Within DFT-PBEsol, LuGaO3 (space group C2/m) is found to have an average electron effective mass of 0.34 m_e.

ferroelectric LiTaO3 (space group R3c) was studied in MACE-MPA-0+D3(BJ) (machine-learned potential), where its volume per atom equals 10.6 Å³ per atom. Measurements on it find a volume of 10.56 Å³/atom (diffraction).